We ran LDA on NiCrO4 (Cmcm) (+1.6% biaxial strain in the (001) plane, other dimensions held) and found that its largest on-site spin moment is 1.046 μ_B, its ΔE vs. the undeformed cell is 4.143 meV atom⁻¹ and its mean in-plane stress σ$_{∥}$ (positive = tensile) is 4.377 GPa. We ran r2SCAN on ILi (Fm$\bar{3}$m) (under an applied pressure of 2 GPa) and found that its cell volume per atom is 25.0 A^3/atom. As measured, ILi (Fm-3m) at ambient pressure has a volume of 27.00 Å³/atom (diffraction). When HfNiSn (F-43m) (on the lattice of HfPdSn) is calculated with PBE, the m$_{e}$* is 0.56 m0. We ran PBE on Br$_{3}$Cl$_{3}$Cs$_{2}$Ge$_{2}$ (P$\bar{4}$m2) (under an applied pressure of 2 GPa) and found that its a-axis lattice constant is 5.367 Å, its length of lattice vector c is 10.70 Å, its ρ is 4.079 g/cm³, its mean distance to the closest neighbouring atom is 2.881 Å, its shortest Cs–neighbor distance in the first coordination shell is 3.735 Å and its distance from Cs to its farthest first-shell neighbor is 3.844 Å.